- YSc2In2N5 [R-3m], -1% biaxial strain in the (11-20) plane: MACE-MPA-0 (machine-learned potential) average volume per atom 12.5 Å3/atom
- Mo1 S2 Te2 W1, nanosheet: GGA-PBE (remark: doubtful) VBM depth below vacuum 4.36 eV
- Al3 Cd2 In1 O8 [Cm, No. 8]: HSE06@PBE theoretical minimum direct band gap 2.787 eV
- CoAl2 [P-3m1]: EAM (force field) (remark: doubtful: it relaxed to a cell whose proportions differ from the given one's by over 8%) GH 43.66 GPa, Hill Young's modulus EH 113.3 GPa, elastic stiffness coefficient c11 156.2 GPa, elastic stiffness coefficient c12 65.03 GPa, elastic stiffness coefficient c13 57.62 GPa, elastic stiffness coefficient c33 168.6 GPa
- HfWO5 [Pmn21], on the lattice of TiWO5: GGA-PBE theoretical band gap 0.98 eV
- Ge1 Ni2 Si1 [Pmm2, No. 25], uniaxial strain ε = -1% along [100]: GGA-PBE average volume per atom 12.6 Å3/atom
- PtCoNi6 [R-3m]: WC density of states within about 0.2 eV of the Fermi energy 1.581 states/eV per atom, spin polarization near EF -66.84 %, largest atomic spin magnetic moment 1.880 μ_B
- C1 N3 V1 W3 [P3m1, No. 156]: PET-MAD-S 1.6 (machine-learned potential) bulk modulus B 314 GPa
- Co2PdNiP2 [P-62m]: GGA-PBE D_calc 8.080 g/cm3, average nearest-neighbour interatomic distance 2.282 Å, cell length a 6.136 Å, unit-cell edge length c 6.521 Å, average distance from the Pd site to its 12 nearest neighbors 2.642 Å
- C1 N2 Sn1 [Ima2, No. 46]: GGA-PBEsol D_calc 6.291 g/cm3, average nearest-neighbour interatomic distance 1.684 Å, cell length a 5.430 Å, b-axis lattice constant 7.274 Å, unit-cell edge length c 4.243 Å, average distance from the C site to its 4 nearest neighbors 1.612 Å
- alpha-GaN, +3% equibiaxial strain in (0001), other strain components zero: GW (G0W0@PBE) theoretical band gap 2.54 eV; vs experiment: unstrained GaN (wurtzite, P63mc): band gap 3.4 eV (at Γ)
- Al1 In1 P2 [P-4m2, No. 115], uniaxial strain ε = -2% along [001]: GGA-PBEsol (remark: doubtful) electron effective mass 0.32 m_e
- wurtzite AlSb [P63mc]: PW91 average volume per atom 30.0 Å3/atom; vs experiment: AlSb (F-43m): volume 28.86 Å³/atom (diffraction)
- beta-Ge3N4: PET-OMAD-S (machine-learned potential) ΔE relative to I-43d -46.81 meV per atom
- Bi1 C2 Ta1 [P3m1, No. 156]: DFT-LDA density of states within about 0.4 eV of the Fermi energy 0.339 states/eV per atom
- RuCu2 [Fm-3m]: WC total magnetic moment per atom 0.54 Bohr magnetons per atom